When Se substituting for As (next to 1 Al and 3 In) in In2Al3As2Sb3 [Cm] (1 in 6) is calculated with r2SCAN meta-GGA, the a-axis lattice constant is 7.597 Å, the b-axis length is 4.370 Å, the c-axis lattice parameter is 17.92 Å, the average of the 4 shortest interatomic distances from the doping site is 2.704 Å and the change in cell volume per atom is 1.476 %.

We ran r2SCAN meta-GGA on trigonal Zn2HgTe3 [No. 156] and found that its a-axis lattice constant is 4.424 Å, its c-axis lattice parameter is 10.90 Å, its volumetric mass density is 6.421 g/cm^3, its average nearest-neighbor distance ⟨dNN⟩ is 2.677 Å and its minimum interatomic distance is 2.638 Å.

We ran r2SCAN meta-GGA on vanadium-site Zn (Zn_V) in α-V2O5 [No. 59] (substitution level 1/8) and found that its a-axis lattice constant is 3.530 Å, its b-axis length is 11.91 Å, its c-axis lattice parameter is 4.150 Å, its average of the 5 shortest interatomic distances from the doping site is 2.003 Å and its change in cell volume per atom is -2.244 %.

When Ge6TeSe5 [Cm] is calculated with r2SCAN meta-GGA, the a-axis lattice constant is 7.585 Å, the b-axis length is 11.88 Å, the c-axis lattice parameter is 6.863 Å, the volumetric mass density is 5.397 g/cm^3, the average nearest-neighbor distance ⟨dNN⟩ is 2.623 Å and the lattice angle β of the conventional cell is 107.5 °.

We ran r2SCAN meta-GGA on Pd-site Fe (Fe_Pd) in hexagonal CuPd3SrB [No. 191] (substitution level 1/18) and found that its a-axis lattice constant is 5.558 Å, its c-axis lattice parameter is 7.184 Å, its average of the 2 shortest interatomic distances from the doping site is 2.093 Å and its change in cell volume per atom is -0.493 %.

When Cr-site Fe (Fe_Cr) (next to 3 Al and 9 Cr) in γ2-Al8Cr5 (substitution level 1/10) is calculated with DFT (PBEsol), the a-axis lattice constant is 12.69 Å, the c-axis lattice parameter is 7.690 Å, the average of the 12 shortest interatomic distances from the doping site is 2.467 Å and the change in cell volume per atom is -0.728 %.

When Sc2Ni3Zn [P63/mmc] is calculated with r2SCAN meta-GGA, the a-axis lattice constant is 4.994 Å and the c-axis lattice parameter is 7.805 Å.

We ran r2SCAN+D3(BJ) on NbTe3 [P21/m] and found that its a-axis lattice constant is 5.899 Å, its b-axis length is 3.700 Å, its c-axis lattice parameter is 10.07 Å, its volumetric mass density is 7.279 g/cm^3, its average nearest-neighbor distance ⟨dNN⟩ is 2.848 Å and its lattice angle β of the conventional cell is 98.92 °.

We ran r2SCAN meta-GGA on Cu-site Zn (Zn_Cu) in beta-GaCuO2 (substitution level 1/8) and found that its a-axis lattice constant is 5.392 Å, its b-axis length is 6.522 Å, its c-axis lattice parameter is 5.378 Å, its average of the 2 shortest interatomic distances from the doping site is 1.989 Å and its change in cell volume per atom is 0.447 %.

When open-framework Si (Si24) [Cmcm] is calculated with r2SCAN meta-GGA, the a-axis lattice constant is 3.830 Å, the b-axis length is 10.72 Å and the c-axis lattice parameter is 12.69 Å. Experimentally, Si (Cmcm) has a = 3.815, b = 10.684, c = 12.628 Å (single crystal, 100 K, single-crystal X-ray diffraction, on the paper's own axes).

We ran r2SCAN meta-GGA on hexagonal Zn2Sr [No. 191] and found that its a-axis lattice constant is 4.491 Å, its c-axis lattice parameter is 4.302 Å, its volumetric mass density is 4.826 g/cm^3, its average nearest-neighbor distance ⟨dNN⟩ is 2.852 Å and its minimum interatomic distance is 2.593 Å.

We ran r2SCAN meta-GGA on Mo-site Sb (Sb_Mo) in monoclinic MoWO4 [No. 12] (substitution level 1/6) and found that its a-axis lattice constant is 14.96 Å, its b-axis length is 2.870 Å, its c-axis lattice parameter is 10.49 Å, its average of the 6 shortest interatomic distances from the doping site is 2.230 Å and its change in cell volume per atom is 6.321 %.

We ran r2SCAN meta-GGA on N-site C (C_N) (next to 4 Sc and 2 Y) in orthorhombic Sc2YN3 [No. 59] (with 8.33% carbon) and found that its a-axis lattice constant is 3.273 Å, its b-axis length is 4.682 Å, its c-axis lattice parameter is 9.877 Å, its average of the 6 shortest interatomic distances from the doping site is 2.347 Å and its change in cell volume per atom is 1.009 %.

We ran r2SCAN meta-GGA on Zn substituting for Pd in TiPdSi [Pnma] (12.5% Zn) and found that its a-axis lattice constant is 6.319 Å, its b-axis length is 3.776 Å, its c-axis lattice parameter is 7.384 Å, its average of the 12 shortest interatomic distances from the doping site is 2.742 Å and its change in cell volume per atom is -0.102 %.

We ran r2SCAN meta-GGA on cubic AlAg [No. 227] and found that its a-axis lattice constant is 8.077 Å.

We ran r2SCAN meta-GGA on tetragonal Rh2TiSi [No. 139] and found that its a-axis lattice constant is 3.933 Å and its c-axis lattice parameter is 7.028 Å.